Calculated properties

AuAg2In (P3m1) | SevenNet-0 (machine-learned potential) | wavenumber of the lowest-lying optical phonon at the Brillouin zone centre (negative if imaginary) 37.92 cm^-1
CaMg2Sb2 (P-3m1), at 2 GPa | PET-OMAD-S (machine-learned potential) | average volume per atom 26.5 Å³ per atom [observed: CaMg2Sb2 (P-3m1) at ambient pressure: volume = 28.51 Å³/atom (diffraction)]